[r2SCAN+D3(BJ)] GaB7N8 [Imm2]: volume per atom = 10 Å3/atom
[DFT-HSE06] ScAlN2 [Pmc21], Pm order with 67% unlike pairs (remark: doubtful: it includes the strain energy of another functional's geometry): energy relative to the P3m1 ordering = -55.51 meV/atom
[DFT-PBE] tetragonal Hg4S3Te [I-42m], -1.2% biaxial strain parallel to (001): volume per atom = 30 Å3/atom
[SevenNet-l3i5 (machine-learned potential)] tetragonal Sr2HfRuO6 [P4/mmm], +3% biaxial strain parallel to (110): E_strain = 25.31 meV/atom, mean in-plane stress σ_∥ (positive = tensile) = 9.764 GPa
[PET-OMat-S (machine-learned potential)] Mo2S3 [P21/m], +1.2% biaxial strain in the (100) plane: volume per atom = 17 Å3/atom; vs observed: unstrained Mo2S3 (P21/m): volume = 16.48 Å³/atom (diffraction)
[DFT-r2SCAN] TaVN2 [Imm2], on the lattice of TaNbN2: average nearest-neighbour interatomic distance = 2.197 Å, mean distance d_avg of the 6 nearest atoms from the V site = 2.228 Å
[PBE+U] tetragonal Eu3SrF4Br4 [P4mm]: enthalpy of formation = -3.4 eV/atom
[LAK] orthorhombic MgAu3 [Cmmm] (remark: doubtful: it includes the strain energy of another functional's geometry): enthalpy of formation = -0.3 eV/atom